Simulation summary

Li₃Al₂ (space group R3̄m, no. 166) / BEEF-vdW / lattice constant a 4.443 Å / unit-cell edge length c 13.975 Å [experimental value: a = 4.508, c = 14.259 Å]
strontium thiogallate (space group Fddd, no. 70), at the r2SCAN geometry / HSE06 with spin-orbit coupling / calculated E_g 3.98 eV [experimental value: band gap 4.4 eV (orthorhombic)]
α-ThSi2-type lanthanum disilicide / revTPSS / E_form -0.77 eV per atom [experimental value: formation enthalpy -183 kJ/mol, or -0.633 eV/atom (298 K)]
rock-salt KBr (space group Fm-3m) / r²SCAN+D4 / longitudinal acoustic velocity (v_L) 3.21 km/s / transverse sound velocity 1.79 km/s / Debye temperature θ_D 173 K [experimental value: longitudinal speed of sound 3.08 km/s (at 298 K), transverse speed of sound 1.696 km/s (rock salt, single crystal, 300 K, Hill average of single-crystal constants, ultrasonic pulse), Debye temperature 180 K (calorimetric, Debye fit near T = 0.3 theta)]
hexagonal magnesium diboride / optB86b-vdW / lattice constant a 3.076 Å / unit-cell edge length c 3.506 Å [experimental value: a = 3.086, c = 3.521 Å (polycrystal, 298 K, sintered 1100 C 1 h, XRD Rietveld refinement)]
zinc blende ZnS (space group F4̄3m, no. 216) / vdW-DF2 / E_form -0.92 eV per atom [experimental value: formation enthalpy -205 kJ/mol (zincblende, 298 K)]
smithsonite (zinc carbonate) (space group R3̄c, no. 167) / DFT (PBEsol) / bulk modulus 131 GPa [experimental value: bulk modulus 124 GPa]
BaFeSi₄O₁₀ (space group P4/ncc, no. 130) / rev-vdW-DF2 / E_form -2.71 eV per atom